| Formula | Symmetry | Case | Method | Remark | Result | experimental value |
|---|---|---|---|---|---|---|
| monoclinic LaTi3Si4 | No. 6 | -3.6% biaxial strain in (010), no Poisson relaxation | r²SCAN | - | mean distance to the closest neighbouring atom 2.507 angstrom; smallest first-neighbour distance of silicon 2.381 angstrom; longest Si–X distance (X = first-shell neighbor) 3.044 angstrom | - |
| delta-TaN | - | - | PET-OMat-S (machine-learned potential) | - | Hill shear modulus 73.57 GPa; VRH Young's modulus 203.9 GPa; elastic stiffness coefficient c11 599.5 GPa; elastic stiffness coefficient c12 145.6 GPa; elastic stiffness coefficient c44 26.24 GPa; νH 0.386 | TaN (hcp): Young's modulus = 575.6 GPa |
| monoclinic SnSi7C8 | No. 6 | - | r²SCAN | - | softest optical mode frequency at q = 0 (negative if unstable) 127.1 cm^-1; average high-frequency dielectric constant 6.959; zero-frequency electronic refractive index (directional average) 2.638 | - |
| rhombohedral Co2PdNi2 | No. 166 | -1% (0001) biaxial strain | PBEsol | - | net spin moment 1.00 Bohr magnetons per atom | - |
| GaAlO3 | R3m | - | r²SCAN | doubtful | density of states within about 0.2 eV of the Fermi energy 0.032 states/eV per atom | - |
| orthorhombic NaZnF3 | No. 62 | -3% (001) biaxial strain | r²SCAN | - | longest Na–X distance (X = first-shell neighbor) 2.694 angstrom; perpendicular strain ε⊥ along the (001) normal 2.941 % | - |
| tetragonal LiInSnSb2 | No. 115 | - | PBE | - | formation enthalpy -0.05 eV atom⁻¹ | - |
| tetragonal MgCdS2 | No. 122 | - | MACE-MPA-0 (machine-learned potential) | - | elastic stiffness coefficient c44 26.62 GPa | - |
| orthorhombic BaTiSe3 | No. 38 | - | MACE-MPA-0 (machine-learned potential) | - | cell volume per atom 26.6 Å³ per atom | - |
| InAlAsSb | Pmm2 | +2.4% biaxial strain in the (001) plane | PBE | - | softest optical mode frequency at q = 0 (negative if unstable) 59.47 cm^-1 | - |
| Sr4MnSn3O12 | P4/mmm | - | PBE+U | - | net spin moment 0.17 Bohr magnetons per atom | - |
| trigonal Rb4PtPdC4 | No. 164 | +1.5% (0001) biaxial strain | PET-MAD-S 1.6 (machine-learned potential) | - | elastic strain energy 2.257 meV atom⁻¹; mean in-plane stress (negative in compression) 0.887 GPa | - |
| tetragonal BaSrTi2O6 | No. 123 | - | revPBE | doubtful | hole eff. mass (directional harmonic avg.) 1.171 mₑ | - |
| tetragonal In2AsSb | No. 123 | - | r²SCAN | - | density of states within about 0.2 eV of the Fermi energy 0.562 states/eV per atom; Fermi velocity averaged over the Fermi surface 7.759 10⁵ m/s | - |
| monoclinic SnGe3O8 | No. 12 | - | PBEsol | - | calculated minimum direct band gap 1.542 eV | - |
| tetragonal Ni | No. 139 | - | LDA | - | electronic density of states at the Fermi level N(EF) 1.432 states/eV per atom; Fermi velocity averaged over the Fermi surface 3.225 10⁵ m/s; spin polarization P close to the Fermi level -60.85 %; maximum spin magnetic moment on a single atom 0.561 Bohr magnetons | Ni (fcc, Fm-3m): ordered moment = 0.6 μB (for Ni, 0 K, neutron diffraction) |
| trigonal AlBN2 | No. 156 | - | SevenNet-0 (machine-learned potential) | - | cell volume per atom 8.2 Å³ per atom | - |
| MnNiP2S6 | C2 | -3.6% biaxial strain in the (001) plane, other dimensions held | rev-vdW-DF2 | - | mean distance to the closest neighbouring atom 2.109 angstrom; smallest first-neighbour distance of sulfur 2.024 angstrom; longest S–X distance (X = first-shell neighbor) 2.027 angstrom | - |
| Ge9C | Cm | - | PET-MAD-S 1.6 (machine-learned potential) | - | softest optical mode frequency at q = 0 (negative if unstable) 74.51 cm^-1 | - |
| monoclinic SnCl4 | No. 15 | - | PBE+D3(BJ) | - | softest optical mode frequency at q = 0 (negative if unstable) 53.79 cm^-1; average high-frequency dielectric constant 3.451; zero-frequency electronic refractive index (directional average) 1.858 | - |
| wurtzite InN | No. 186 | - | GFN1-xTB (tight binding) | - | cell volume per atom 17.4 Å³ per atom | volume = 15.39 Å³/atom (diffraction) |
| tetragonal SnSe2 | No. 122 | - | PET-OMat-S (machine-learned potential) | - | bulk elastic modulus 8 GPa | - |
| LiGaCl4 | C2/m | -1.5% uniaxial strain along [010] | HSE06@PBE | - | calculated minimum direct band gap 4.565 eV | - |
| trigonal Sn2SbAuSe5 | No. 156 | - | PET-OMAD-S (machine-learned potential) | - | softest optical mode frequency at q = 0 (negative if unstable) 32.25 cm^-1 | - |